Computed values

crystal; symmetry; system; theory; remark; result; expt.
LiSn2; P4/mmm; compare: mixture; DFT-PBEsol; -; "volume in PBEsol 22.44 Å³ per atom; formation energy in PBEsol -0.237 eV per atom"; -
K₃Ta(O₂)₄; No. 121; compare: mixture; DFT-PBEsol; -; "volume in PBEsol 14.96 Å³ per atom; formation energy in PBEsol -1.491 eV per atom"; -
Fe2P-type Pt₂Ge; -; compare: structure; DFT-PBEsol; -; "volume in PBEsol 15.21 Å³ per atom; formation energy in PBEsol -0.377 eV per atom"; -
ordered CaMg₀.₅Cd₀.₅; No. 123; compare: mixture; DFT-PBEsol; -; "volume in PBEsol 28.27 Å³ per atom; formation energy in PBEsol -0.218 eV per atom"; -
TiSiS; No. 129; compare: mixture; DFT-PBEsol; -; "volume in PBEsol 14.43 Å³ per atom; formation energy in PBEsol -1.097 eV per atom"; -
Hf₂PdH₂; No. 139; compare: mixture; DFT-PBEsol; -; "volume in PBEsol 12.19 Å³ per atom; formation energy in PBEsol -0.588 eV per atom"; -
Li6Ba2Au; P4mm; compare: mixture; DFT-PBEsol; -; "volume in PBEsol 27.73 Å³ per atom; formation energy in PBEsol -0.132 eV per atom"; -
LiCa₂Pd₂; No. 71; compare: mixture; DFT-PBEsol; -; "volume in PBEsol 20.84 Å³ per atom; formation energy in PBEsol -0.572 eV per atom"; -
Zr8P7; Fm-3m; compare: mixture; DFT-PBEsol; -; "volume in PBEsol 18.75 Å³ per atom; formation energy in PBEsol -1.347 eV per atom"; -
KCu₂Se₂; No. 139; compare: unasked; DFT-PBEsol; -; "volume in PBEsol 20.66 Å³ per atom; formation energy in PBEsol -0.530 eV per atom"; KCu2Se2 (Fmmm): volume = 21.91 Å³/atom (diffraction)
Li3(N3)Br2; C2/m; compare: mixture; DFT-PBEsol; -; "volume in PBEsol 15.43 Å³ per atom; formation energy in PBEsol -0.871 eV per atom"; -
Dy₃BiGe₃S₁₂; No. 161; compare: mixture; DFT-PBEsol; 4f levels left out; "volume in PBEsol 21.10 Å³ per atom; formation energy in PBEsol -1.044 eV per atom"; -
Y₂Pd₆B; No. 123; compare: structure; DFT-PBEsol; -; "volume in PBEsol 15.90 Å³ per atom; formation energy in PBEsol -0.805 eV per atom"; -
SrB2O4; Pbcn; compare: structure; DFT-PBEsol; -; "volume in PBEsol 12.18 Å³ per atom; formation energy in PBEsol -2.765 eV per atom"; volume = 12.26 Å³/atom (293 K, diffraction)
BaGe(BO3)2; R-3; compare: mixture; DFT-PBEsol; -; "volume in PBEsol 11.68 Å³ per atom; formation energy in PBEsol -2.443 eV per atom"; -
Ti4O5; I4/m; compare: mixture; DFT-PBEsol; -; "volume in PBEsol 9.81 Å³ per atom; formation energy in PBEsol -2.842 eV per atom"; -
L21 YPd₂In; -; compare: structure; DFT-PBEsol; -; "volume in PBEsol 18.73 Å³ per atom; formation energy in PBEsol -0.836 eV per atom"; -
Li₂Cd₂Al; No. 166; compare: elements; DFT-PBEsol; -; "volume in PBEsol 17.41 Å³ per atom; formation energy in PBEsol -0.196 eV per atom"; -
WCoB; Pnma; compare: mixture; DFT-PBEsol; -; "volume in PBEsol 10.01 Å³ per atom; formation energy in PBEsol -0.506 eV per atom"; volume = 10.20 Å³/atom (diffraction)
LuAl2Si2; P-3m1; compare: mixture; DFT-PBEsol; -; "volume in PBEsol 18.89 Å³ per atom; formation energy in PBEsol -0.342 eV per atom"; -
LiBePdBr₅; No. 6; compare: mixture; DFT-PBEsol; -; "volume in PBEsol 26.32 Å³ per atom; formation energy in PBEsol -0.856 eV per atom"; -
CaBeGe; No. 129; compare: mixture; DFT-PBEsol; -; "volume in PBEsol 18.13 Å³ per atom; formation energy in PBEsol -0.426 eV per atom"; -
half-Heusler TiPdSb; -; compare: mixture; DFT-PBEsol; -; "volume in PBEsol 19.45 Å³ per atom; formation energy in PBEsol -0.509 eV per atom; largest moment on an atom in PBEsol 0.37 μB"; -
MgP₂O₆; No. 5; compare: structure; DFT-PBEsol; -; "volume in PBEsol 13.71 Å³ per atom; formation energy in PBEsol -2.417 eV per atom"; -